Simulation summary

crystal & space group & measured & theory & result \\
\hline
BaMnF4 & Cmc21 & - & vdW-DF-cx & bulk modulus 54 GPa \\
Ni2TaAl & Fm-3m & - & r²SCAN & formation energy -0.47 eV per atom \\
CaTa4O11 & P6322 & a = 6.213, c = 12.265 Å (diffraction) & r²SCAN & lattice constant a 6.220 Å; lattice constant c 12.291 Å \\
hexagonal FeGe & P6/mmm & a = 4.997 Å (hexagonal) & PBE+D3 & lattice constant a 4.919 Å; lattice constant c 4.003 Å \\